{"formula": "MnAl", "sg": "Pm-3m", "xc": "DFT-r2SCAN", "remark": "not the ground state", "largest local magnetic moment (spin contribution) [μB]": 3.155, "lab value": "MnAl (τ, P4/mmm): ordered moment 1.94 μB (for Mn)"}
{"formula": "Ba2ScTaO6", "sg": "Pmm2", "xc": "MACE-MPA-0 (machine-learned potential)", "formation energy per atom [eV per atom]": -3.3}
{"formula": "TaMo3S8", "sg": "#187", "case": "(0001) in-plane biaxial strain of +1.5%", "xc": "DFT-r2SCAN", "remark": "doubtful", "average DOS within approximately ±0.4 eV of the Fermi level [states/eV per atom]": 0.168}
{"formula": "BeTaMoNi3", "sg": "#164", "xc": "DFT-PBE", "mean atomic volume [Å3/atom]": 12}
{"formula": "TaWNbAsP2", "sg": "#8", "xc": "DFT-PBE", "remark": "doubtful: it includes the strain energy of another functional's geometry", "formation energy per atom [eV per atom]": -0.6}
{"formula": "fcc titanium", "case": "(110) in-plane biaxial strain of +3%", "xc": "optB88-vdW", "mean atomic volume [Å3/atom]": 18, "lab value": "unstrained Ti (P63/mmc): volume 17.66 Å³/atom (diffraction)"}
{"formula": "wurtzite indium(III) phosphide", "xc": "PET-OMAD-S (machine-learned potential)", "mean atomic volume [Å3/atom]": 25, "lab value": "InP (F-43m): volume 25.03 Å³/atom (diffraction)"}
{"formula": "Na2Zn2O3", "sg": "#96", "case": "+2% biaxial (100) strain at constant perpendicular cell length", "xc": "DFT (LDA)", "hole effective mass (harmonic mean over directions) [m_e]": 0.816}
{"formula": "CoNi3SiPb3", "sg": "Pm", "case": "on the lattice of CoNi3SiGe3", "xc": "DFT-PBEsol", "theoretical bandgap [eV]": 0.0}
{"formula": "W4S3Se5", "sg": "Cm", "xc": "r2SCAN+rVV10", "theoretical lowest direct bandgap [eV]": 1.395}
{"formula": "VTaC2", "sg": "R-3m", "xc": "optB86b-vdW", "average DOS within approximately ±0.2 eV of the Fermi level [states/eV per atom]": 0.422, "⟨vF⟩ [10⁵ m/s]": 4.751}
{"formula": "GeTi2C2Sn", "sg": "P3m1", "xc": "DFT (LDA)", "formation energy per atom [eV per atom]": 0.2}
{"formula": "TiWAl6", "sg": "#123", "case": "(001) in-plane biaxial strain of -2.4%", "xc": "PW91", "average DOS within approximately ±0.2 eV of the Fermi level [states/eV per atom]": 0.310, "strain energy per atom [meV/atom]": 18.25, "average in-plane stress (tensile positive) [GPa]": -8.164}
{"formula": "Y2TaNbO8", "sg": "#5", "case": "(010) in-plane biaxial strain of -1.2%", "xc": "DFT-PBEsol", "mean atomic volume [Å3/atom]": 12}
{"formula": "BST 50/50 (BaSrTi2O6)", "sg": "#38", "case": "(001) in-plane biaxial strain of +1.5%", "xc": "DFT-PBE", "lattice parameter a [Å]": 8.037, "unit-cell parameter b [Å]": 5.777, "c lattice constant [Å]": 5.685, "mass density [g cm⁻³]": 5.243, "mean NN distance [Å]": 2.064, "shortest Ba–neighbor distance in the first coordination shell [Å]": 2.761}
{"formula": "MnTe", "sg": "P63/mmc", "case": "at 2 GPa", "xc": "DFT-PBE", "⟨vF⟩ [10⁵ m/s]": 3.173, "largest local magnetic moment (spin contribution) [μB]": 3.476, "lab value": "MnTe (P63/mmc) at ambient pressure: ordered moment 4.35 μB (single crystal, for Mn, single-crystal neutron diffraction at 90 K)"}
{"formula": "iridium dioxide (IrO2)", "case": "2D sheet", "xc": "DFT (LDA)", "remark": "without LO-TO splitting", "highest optical phonon frequency at Γ [cm⁻¹]": 590}
{"formula": "ThFe2H2", "sg": "P6/mmm", "xc": "DFT (LDA)", "magnetization M [Bohr magnetons per atom]": 0.5}
{"formula": "TaWTi", "sg": "#156", "xc": "PET-OMat-S (machine-learned potential)", "mean atomic volume [Å3/atom]": 17}
{"formula": "manganese(II) selenide (MnSe)", "sg": "#194", "case": "(10-10) in-plane biaxial strain of +1%", "xc": "DFT-PBEsol", "c lattice constant [Å]": 6.109, "mass density [g cm⁻³]": 6.202, "mean NN distance [Å]": 2.606, "shortest Se–neighbor distance in the first coordination shell [Å]": 2.606, "distance from selenium to the furthest atom in its first coordination sphere [Å]": 2.623, "ε⊥ (normal to the (10-10) plane) [%]": -0.731, "lab value": "unstrained MnSe (Fm-3m): density 5.59 g/cm³; unstrained MnSe (NiAs type, P63/mmc): a = 3.87, c = 6.3 Å (powder, 4.2 K, neutron diffraction)"}
{"formula": "MgGeO3", "sg": "R32", "xc": "BLYP", "theoretical lowest direct bandgap [eV]": 2.899, "lab value": "MgGeO3 (Pbca): optical gap 5.68 eV (polycrystal, 295 K, diffuse reflectance)"}
{"formula": "RuNiAl2", "sg": "#123", "case": "(001) in-plane biaxial strain of -3%", "xc": "PET-OMat-S (machine-learned potential)", "strain energy per atom [meV/atom]": 21.79, "average in-plane stress (tensile positive) [GPa]": -9.143}
{"formula": "Sr2ZrTiO6", "sg": "#87", "case": "at a pressure of 4 GPa", "xc": "r2SCAN+rVV10", "mean atomic volume [Å3/atom]": 13}
{"formula": "MnPt3", "sg": "#221", "case": "at the lattice parameters of MnNi3", "xc": "vdW-DF-cx", "average DOS within approximately ±0.2 eV of the Fermi level [states/eV per atom]": 0.799, "⟨vF⟩ [10⁵ m/s]": 4.294, "spin polarisation near the Fermi level [%]": 44.82, "largest local magnetic moment (spin contribution) [μB]": 2.981, "lab value": "unstrained MnPt3 (phase not stated): ordered moment 3.6 μB (for Mn, 77 K, atomically ordered)"}
{"formula": "LiNiHf2F11", "sg": "#12", "xc": "PBE+U", "theoretical lowest unoccupied minus highest occupied band energy on the Brillouin-zone sampling grid (can exceed the band gap, 0 if smaller than 0.1 eV) [eV]": 6.18}
{"formula": "GeSiO4", "sg": "#216", "case": "at the lattice parameters of SnSiO4", "xc": "DFT-PBE", "remark": "doubtful", "hole effective mass (harmonic mean over directions) [m_e]": 1.905}
{"formula": "MgZn3O4", "sg": "Cm", "case": "+1% uniaxial strain along [001]", "xc": "PBE+D3(BJ)", "hole effective mass (harmonic mean over directions) [m_e]": 0.653}
{"formula": "Sc5InN6", "sg": "#12", "case": "(100) in-plane biaxial strain of -1%", "xc": "WC", "mean atomic volume [Å3/atom]": 11}
{"formula": "indium(III) nitride (InN)", "xc": "vdW-DF-C09", "min. optical phonon freq. at Γ (imag. as negative) [cm⁻¹]": 76.12}
{"formula": "Ga4P3As", "sg": "#38", "case": "at a pressure of 3 GPa", "xc": "DFT-PBE", "static dielectric constant": 13}
{"formula": "zincblende SnGe", "xc": "DFT-PBE", "mean atomic volume [Å3/atom]": 30}
{"formula": "W3MoS8", "sg": "#25", "case": "(010) in-plane biaxial strain of -0.8%", "xc": "rev-vdW-DF2", "hole effective mass (harmonic mean over directions) [m_e]": 0.676}